First-principles data

* W2GaP [P4mm], on the lattice of W2SiP: DFT-HSE06 calculated energy gap 0.00 eV
* ScLaRu2Sn2 [P4mm]: MACE-MPA-0 (machine-learned potential) (remark: without LO-TO splitting) highest phonon wavenumber at q = 0 (without LO–TO splitting) 192 1/cm
* Sr2AsBr [R-3m], +3.6% biaxial strain in the (0001) plane, other dimensions held: DFT-r2SCAN calculated energy gap 1.78 eV
* Al3PAs2 [I-4m2]: PBEsol+D3(BJ) (remark: doubtful) CBM effective mass 0.31 m0
* Cl6K3Sc [R-3], +2.4% strain along [0001], no Poisson relaxation: DFT-r2SCAN minimum optical phonon frequency ω_min at the Γ point (imaginary modes negative) 56.10 1/cm
* Ni4SnZr [F-43m], at 2.5 GPa: DFT-PBEsol near-Fermi-level density of states (DOS, window half-width ≈ 0.2 eV) 0.936 states/eV per atom
* γ-phosphorus(V) nitride, at 16 GPa: PET-OMat-S (machine-learned potential) volume per atom 8.6 Å^3/atom; vs experiment: P3N5 (Imm2) at ambient pressure: volume = 9.25 Å³/atom (diffraction)
* BaCo2SbAs [I4mm]: PET-OMat-S (machine-learned potential) heat of formation -0.48 eV per atom
* Al3Ti2W [P2/m]: N12 near-Fermi-level density of states (DOS, window half-width ≈ 0.4 eV) 0.616 states/eV per atom
* MgP4Si2Zn [I-4]: Hartree-Fock calculated energy gap 7.50 eV
* As3BiTl4 [P-43m]: DFT-PBEsol near-Fermi-level density of states (DOS, window half-width ≈ 0.2 eV) 0.149 states/eV per atom, modulus of rigidity (Hill average) 13.93 GPa, E_Hill 37.53 GPa, C11 53.46 GPa, C12 34.61 GPa, C44 18.10 GPa
* CsO4Rb2Re [I-4], +2.4% (001) biaxial strain: DFT-PBEsol volume per atom 21.9 Å^3/atom
* Ti3Zr3Au2 [R32], on the lattice of Ti3Nb3Au2: WC near-Fermi-level density of states (DOS, window half-width ≈ 0.2 eV) 0.927 states/eV per atom
* BaPt2Zn2 [I4/mmm], at 2 GPa: DFT-PBEsol (remark: without LO-TO splitting) highest phonon wavenumber at q = 0 (without LO–TO splitting) 180 1/cm
* cubic boron nitride, +4.5% shear, axes [110] and [001]: CHGNet 0.3.0+D3(BJ) (machine-learned potential) minimum optical phonon frequency ω_min at the Γ point (imaginary modes negative) 690.2 1/cm
* PdRb2Te2 [Immm]: DFT-PBEsol (remark: doubtful: two programs disagree under PBEsol) heat of formation -0.79 eV per atom